{"compound": "delafossite ScCuO2", "space_group": "R-3m", "system": "+3% biaxial strain in the (0001) plane", "method": "GW (G0W0 from r²SCAN)", "calculated band gap [eV]": 3.39, "measured": "unstrained ScCuO2 (3-layer polytype, R-3m): optical gap = 3.88 eV (powder, UV-vis absorption spectra)"}
{"compound": "Ba3ZnP2O", "space_group": "P4/mmm", "method": "HSE06", "calculated band gap [eV]": 1.23}
{"compound": "yttrium tantalate", "space_group": "P-4m2, tetragonal", "system": "on the lattice of BiTaO4", "method": "r²SCAN", "calculated band gap [eV]": 2.89, "measured": "unstrained YTaO4 (phase not stated): optical gap = 5.1 eV (absorbance spectrum)"}
{"compound": "ordered Ag2CdSn0.5Ge0.5S4", "space_group": "Pm, monoclinic", "system": "at 3 GPa", "method": "r²SCAN0", "calculated band gap [eV]": 2.60}
{"compound": "BeMg4S5", "space_group": "R3m, rhombohedral", "method": "HSE06", "calculated band gap [eV]": 4.58}
{"compound": "Ca2PdAu3Cd2", "space_group": "P3m1, trigonal", "method": "HSEsol+SOC", "calculated band gap [eV]": 0.00}
{"compound": "ordered In0.875Ga0.125Se0.5S0.5", "space_group": "P3m1, trigonal", "method": "CAM-B3LYP", "calculated band gap [eV]": 3.77}
{"compound": "Ga2Al3BN6", "space_group": "R3, rhombohedral", "method": "HSE12s", "calculated band gap [eV]": 4.94}
{"compound": "C4H4Br2", "space_group": "P-1, triclinic", "method": "r²SCAN+D4", "calculated band gap [eV]": 2.94}
{"compound": "ZrGeO4", "space_group": "I41/a", "system": "-1% biaxial strain in the (001) plane", "method": "HSE06", "calculated band gap [eV]": 5.95}
{"compound": "CoAsS3", "space_group": "C2/m, monoclinic", "method": "HSE06", "calculated band gap [eV]": 0.00}
{"compound": "Pd3Ni3Cd2", "space_group": "Pmmm, orthorhombic", "method": "r²SCAN+rVV10", "calculated band gap [eV]": 0.00}
{"compound": "ScPd3B", "space_group": "Pm-3m, cubic", "system": "on the lattice of LaPd3B", "method": "HISS", "calculated band gap [eV]": 0.00}
{"compound": "Ge2Si5C", "space_group": "P3m1, trigonal", "system": "at 3 GPa", "method": "HSE06", "calculated band gap [eV]": 0.00}
{"compound": "ZnSn2Se3", "space_group": "Immm, orthorhombic", "method": "HSE06", "calculated band gap [eV]": 0.00}
{"compound": "Sn3C6Si5", "space_group": "R3m", "method": "OFR2", "calculated band gap [eV]": 0.00}
{"compound": "CaCu3PdZn2", "space_group": "Fmm2, orthorhombic", "system": "+0.8% biaxial strain in the (001) plane", "method": "PBEsol", "calculated band gap [eV]": 0.00}
{"compound": "Mn2FeNi3", "space_group": "P4/mmm, tetragonal", "method": "PBEsol+SOC", "calculated band gap [eV]": 0.00}
{"compound": "Rb2CaMgSb2", "space_group": "P-4m2, tetragonal", "system": "-0.5% uniaxial strain along [001]", "method": "GW (G0W0 from PBEsol)", "calculated band gap [eV]": 1.83}
{"compound": "Fe2Pd3Ni3", "space_group": "Pmmm, orthorhombic", "system": "-1% biaxial strain in the (001) plane", "method": "HSE06", "calculated band gap [eV]": 0.00}
{"compound": "Hf4NbS8Te2", "space_group": "P3m1, trigonal", "system": "+2% uniaxial strain along [11-20]", "method": "rVV10", "calculated band gap [eV]": 0.00}
{"compound": "indium monosulfide", "space_group": "Pnnm, orthorhombic", "system": "+2.25% shear strain between [010] and [100]", "method": "r²SCANh", "calculated band gap [eV]": 2.29, "measured": "unstrained InS (orthorhombic, Pnnm): band gap = 2.11 eV (single crystal, 10 K, optical absorption)"}
{"compound": "Ag3Cd2AsO6", "space_group": "C2/m, monoclinic", "method": "SCAN", "calculated band gap [eV]": 0.35}
{"compound": "TaNiCo2", "space_group": "P4/mmm, tetragonal", "method": "AM05", "calculated band gap [eV]": 0.00}
{"compound": "BaMoSe3", "space_group": "P63/mmc, hexagonal", "method": "HSE06", "calculated band gap [eV]": 0.00}
{"compound": "U3O8", "space_group": "P-62m", "system": "started as Amm2", "method": "HSE06", "remark": "doubtful", "calculated band gap [eV]": 0.00, "measured": "U3O8 (Amm2): band gap = 1.89 eV (film, UV-vis spectroscopy)"}
{"compound": "Hf2FePb", "space_group": "Cmcm", "method": "HSE06", "calculated band gap [eV]": 0.00}
{"compound": "MgV2O2F8", "space_group": "C2/m, monoclinic", "system": "-1% biaxial strain in the (001) plane", "method": "CAM-B3LYP", "calculated band gap [eV]": 8.86}
{"compound": "CsRbPdSi2", "space_group": "P3m1, trigonal", "method": "HSE06", "calculated band gap [eV]": 0.97}
{"compound": "BaAu2AlGa", "space_group": "Pmm2, orthorhombic", "system": "+2.4% shear strain between [010] and [001]", "method": "r²SCAN", "calculated band gap [eV]": 0.00}
{"compound": "NiSb4Te7", "space_group": "P-3m1, trigonal", "system": "at 2 GPa", "method": "WC", "calculated band gap [eV]": 0.00}
{"compound": "Sn4Hg2S3Te3", "space_group": "Pm", "system": "at 2 GPa", "method": "PBEsol", "calculated band gap [eV]": 0.29}